| compound | space group | system | theory | remark | result | experimental value |
|---|---|---|---|---|---|---|
| wolframite-type scandium niobate | - | - | DD-r2SCANH | - | calculated widest DOS gap near the Fermi level E<sub>F</sub> 5.873 eV; calculated gap between the highest occupied and lowest unoccupied levels 5.873 eV | band gap = 4.8 eV (monoclinic wolframite-type, powder, UV-vis diffuse reflectance) |
| ScAgTe<sub>2</sub> | R3m, #160 | neutral Te vacancy defect (Vac<sub>Te</sub>) (4-fold site), simulation box of 28 atoms | vdW-DF3-opt2 | - | calculated widest DOS gap near the Fermi level E<sub>F</sub> 0.510 eV; calculated gap between the highest occupied and lowest unoccupied levels 0.510 eV | - |
| tetragonal PTO | P4mm, #99 | Sc-on-Pb substitution (Sc<sub>Pb</sub>), site fraction 1/8 | HSE06 | - | calculated widest DOS gap near the Fermi level E<sub>F</sub> 2.451 eV; calculated gap between the highest occupied and lowest unoccupied levels 0.694 eV; total magnetic moment per cell 1 μB; maximum spin magnetic moment on a single atom 0.333 μB | - |
| Al7As3Sb4 | R3m | - | DD-r2SCANH | - | calculated widest DOS gap near the Fermi level E<sub>F</sub> 1.350 eV; calculated gap between the highest occupied and lowest unoccupied levels 1.350 eV | - |
| InGa2AlP4 | I-4 | neutral Ga-on-In antisite, 40-atom cell | DD-r2SCANH | - | calculated widest DOS gap near the Fermi level E<sub>F</sub> 2.485 eV; calculated gap between the highest occupied and lowest unoccupied levels 2.485 eV | - |
| In<sub>2</sub>AlN<sub>3</sub> | P6<sub>3</sub>mc, #186 | neutral N vacancy defect (Vac<sub>N</sub>) (next to 3 Al and 1 In), simulation box of 48 atoms | HSE06 | - | calculated widest DOS gap near the Fermi level E<sub>F</sub> 1.582 eV; calculated gap between the highest occupied and lowest unoccupied levels 0.000 eV | - |
| Nb2Co2GaBi | I-42d | - | DD-RSH-CAM | - | calculated widest DOS gap near the Fermi level E<sub>F</sub> 0.858 eV; calculated gap between the highest occupied and lowest unoccupied levels 0.858 eV | - |
| Cd3SnSe4 | I-42m | In substituting for Sn, 1 in 4 | HSE06 | - | calculated widest DOS gap near the Fermi level E<sub>F</sub> 0.522 eV; calculated gap between the highest occupied and lowest unoccupied levels 0.000 eV | - |
| Y<sub>6</sub>Cu<sub>2</sub>Sn<sub>2</sub>SeS<sub>13</sub> | P3, #143 | - | OFR2 | - | calculated widest DOS gap near the Fermi level E<sub>F</sub> 1.698 eV; calculated gap between the highest occupied and lowest unoccupied levels 1.698 eV | - |
| CuCNS | P6<sub>3</sub>mc, #186 | - | DD-r2SCANH | - | calculated widest DOS gap near the Fermi level E<sub>F</sub> 3.822 eV; calculated gap between the highest occupied and lowest unoccupied levels 3.822 eV | band gap = 3.6 eV |
| Sr<sub>4</sub>HfCoO<sub>8</sub> | Cmmm, #65 | neutral Sr vacancy defect (Vac<sub>Sr</sub>) (site 2 of 2), simulation box of 28 atoms | HISS | doubtful | calculated widest DOS gap near the Fermi level E<sub>F</sub> 1.911 eV | - |
| molybdenite (molybdenum disulphide) | P6<sub>3</sub>/mmc, #194 | Ge-on-Mo substitution (Ge<sub>Mo</sub>), site fraction 1/8 | PBEsol+SOC | - | calculated widest DOS gap near the Fermi level E<sub>F</sub> 0.491 eV; calculated gap between the highest occupied and lowest unoccupied levels 0.000 eV | - |
| Ga<sub>2</sub>Al<sub>4</sub>AsSb<sub>5</sub> | C2, #5 | Ge-on-Sb substitution (Ge<sub>Sb</sub>) (site 2 of 5), site fraction 1/15 | HSE06 | - | calculated widest DOS gap near the Fermi level E<sub>F</sub> 1.205 eV; calculated gap between the highest occupied and lowest unoccupied levels 0.000 eV | - |
| nickel orthosilicate spinel | - | Li-on-Ni substitution (Li<sub>Ni</sub>), site fraction 1/8 | DD-PBE0 | - | calculated widest DOS gap near the Fermi level E<sub>F</sub> 2.165 eV; calculated gap between the highest occupied and lowest unoccupied levels 0.000 eV; total magnetic moment per cell 13 μB; maximum spin magnetic moment on a single atom 1.653 μB | - |
| Ca7Mg2SN5 | P1 | close pair | PBEsol | - | calculated widest DOS gap near the Fermi level E<sub>F</sub> 0.824 eV; calculated gap between the highest occupied and lowest unoccupied levels 0.148 eV | - |
| Ba<sub>2</sub>TlNbO<sub>6</sub> | R-3, #148 | neutral interstitial H (H<sub>i</sub>), simulation box of 30 atoms | r2SCAN+D3(BJ) | - | calculated widest DOS gap near the Fermi level E<sub>F</sub> 2.143 eV; calculated gap between the highest occupied and lowest unoccupied levels 0.000 eV | - |
| 6H-Ba<sub>3</sub>SrTa<sub>2</sub>O<sub>9</sub> | - | F-on-O substitution (F<sub>O</sub>) (5-fold site), site fraction 1/18 | r2SCAN | doubtful: a missing or small moment may come from starting with too little spin, or none | calculated widest DOS gap near the Fermi level E<sub>F</sub> 4.066 eV; calculated gap between the highest occupied and lowest unoccupied levels 0.000 eV | - |
| ScAg<sub>5</sub>O<sub>9</sub> | P1, #1 | dopant pair: middle | HSE06 | - | calculated widest DOS gap near the Fermi level E<sub>F</sub> 1.520 eV; calculated gap between the highest occupied and lowest unoccupied levels 1.520 eV; pair binding energy (negative = bound) -0.082 eV | - |
| HfCl<sub>2</sub>Br<sub>2</sub> | P2/c, #13 | Bi-on-Hf substitution (Bi<sub>Hf</sub>), site fraction 1/6 | DSH | - | calculated widest DOS gap near the Fermi level E<sub>F</sub> 3.898 eV; calculated gap between the highest occupied and lowest unoccupied levels 1.632 eV; total magnetic moment per cell 1 μB; maximum spin magnetic moment on a single atom 0.239 μB | - |
| Cd4ZnS4Se | Cm | neutral Se-on-Cd antisite (site 3 of 4), 30-atom cell | HSE06 | - | calculated widest DOS gap near the Fermi level E<sub>F</sub> 1.811 eV; calculated gap between the highest occupied and lowest unoccupied levels 1.811 eV | - |
| tetragonal strontium hafnate | - | - | HSE12 | - | calculated widest DOS gap near the Fermi level E<sub>F</sub> 6.209 eV; calculated gap between the highest occupied and lowest unoccupied levels 6.209 eV | SrHfO3 (cubic perovskite, Pm-3m): band gap = 6.1 eV |
| TiSiO4 | F-43m | neutral Ti-on-Si antisite, 24-atom cell | r2SCAN | - | calculated widest DOS gap near the Fermi level E<sub>F</sub> 4.399 eV; calculated gap between the highest occupied and lowest unoccupied levels 4.399 eV | - |
| Li<sub>5</sub>NbO<sub>5</sub> | C2/c, #15 | neutral Li-on-Nb antisite defect (Li<sub>Nb</sub>), simulation box of 44 atoms | HSE06 | - | calculated widest DOS gap near the Fermi level E<sub>F</sub> 2.514 eV; calculated gap between the highest occupied and lowest unoccupied levels 1.926 eV; total magnetic moment per cell 4 μB; maximum spin magnetic moment on a single atom 0.738 μB | - |
| nickel perrhenate | P-3m1, #164 | - | DD-RSH-CAM | - | calculated widest DOS gap near the Fermi level E<sub>F</sub> 6.849 eV; calculated gap between the highest occupied and lowest unoccupied levels 6.849 eV; maximum spin magnetic moment on a single atom 1.858 μB | - |